- monoclinic Sn4Ge3 [C2/m], at a pressure of 8 GPa: GGA-PBE lattice constant a 12.85 Å, lattice constant b 4.185 Å, lattice constant c 6.647 Å, density 7.296 g/cm³, mean distance to the nearest neighbour 2.797 Å, shortest distance from Ge to its first shell of neighbours 2.692 Å
- monoclinic Nb2Ti2Se5Te3 [Pm]: LDA (remark: doubtful: it includes the strain energy of another functional's geometry) formation energy -0.80 eV/atom
- monoclinic Ta2Mo2Se7Te [Pm]: r2SCAN+rVV10 density of states within about 0.4 eV of the Fermi level 0.343 states/eV per atom
- monoclinic HfVCl8 [P2]: PET-OMat-S+D3(BJ) (machine-learned potential) formation energy -1.76 eV/atom
- W4Se3Te5 [P3m1], -0.8% biaxial strain in the (0001) plane: rev-vdW-DF2 mean electron effective mass 0.46 m_e
- hexagonal GaN [P63/mmc]: LDA volume 15.0 Å³/atom; vs experimental value: GaN (P63mc): volume 11.52 Å³/atom (diffraction)
- orthorhombic W2MoVS8 [Pmm2], -3% (010) biaxial strain, out-of-plane dimension fixed: GFN1-xTB (tight binding) density of states within about 0.4 eV of the Fermi level 0.342 states/eV per atom, energy relative to the unstrained cell 17.92 meV/atom, mean in-plane stress, positive in tension -6.264 GPa
- orthorhombic FeNbO4 [Cmmm]: HSE largest spin moment on one atom 4.043 μB
- cassiterite (SnO2), (001) plane strained biaxially by +2%: rigid-ion Morse (force field) volume 12.3 Å³/atom; vs experimental value: unstrained SnO2 (P42/mnm): volume 11.91 Å³/atom (diffraction)
- zinc-blende FeN [F-43m], +0.5% biaxial strain in the (001) plane: LDA density of states within about 0.2 eV of the Fermi level 0.636 states/eV per atom, mean Fermi velocity 3.752 10⁵ m/s, energy relative to the unstrained cell 0.306 meV/atom, mean in-plane stress, positive in tension 1.172 GPa
- cubic CoMo [Pm-3m]: GGA-PBEsol volume 13.0 Å³/atom
- CuHFCl [R3m], +2% biaxial strain in the (0001) plane, other dimensions held: PBE+D3(BJ) mean electron effective mass 0.36 m_e
- monoclinic Li3CrFe2O6 [C2/m]: PBE+U volume 9.3 Å³/atom
- AgCu2Sn [Pm], +1.6% uniaxial strain along [010]: LDA density of states within about 0.2 eV of the Fermi level 0.239 states/eV per atom, energy relative to the unstrained cell 0.842 meV/atom, uniaxial stress, positive in tension 1.173 GPa
- orthorhombic W2RuFe3 [Ama2]: GGA-PBEsol volume 12.5 Å³/atom
- orthorhombic CoNi3Si8 [Cmmm]: GFN1-xTB (tight binding) volume 14.5 Å³/atom